Computed values

Co1 O8 P2 Sb1 in No. 2 by DFT-HSE06 => theoretical smallest valence-to-conduction band separation at the same k-point 3.15 eV, theoretical band-gap energy (incl. SOC) 3.05 eV
Rb3Tm3ThTe8 in R-3m by DFT-HSE06 (remark: 4f levels left out) => theoretical smallest valence-to-conduction band separation at the same k-point 1.91 eV, theoretical band-gap energy (incl. SOC) 1.62 eV, theoretical smallest same-k valence-to-conduction gap with SOC 1.62 eV
Ge1 S1 in No. 19 by DFT-HSE06 => theoretical smallest valence-to-conduction band separation at the same k-point 1.79 eV, theoretical band-gap energy (incl. SOC) 1.73 eV; vs lab value: Ge1 S1 (Pnma): smallest direct gap = 1.6 eV (single crystal, room-temperature absorption); Ge1 S1 (orthorhombic layered, Pnma): band gap = 1.69 eV (80 K, optical absorption)
C10H11CdNO8 in No. 2 by DFT-HSE06 => theoretical smallest valence-to-conduction band separation at the same k-point 3.78 eV, theoretical band-gap energy (incl. SOC) 3.77 eV